## YNbO$_4$ (yttrium niobate) (P$\bar{4}$m2, No. 115), at 4 GPa
GW (G0W0 from PBE) results
calculated smallest direct gap: 3.154 eV
expt.: YNbO4 (monoclinic fergusonite, C2/c) at ambient pressure: band gap 4.55 eV (powder, UV-vis diffuse reflectance)

## ordered W$_{0.5}$Mo$_{0.5}$Te$_2$ (Cm, No. 8), at 2 GPa
HSE06@PBE results
calculated smallest direct gap: 1.356 eV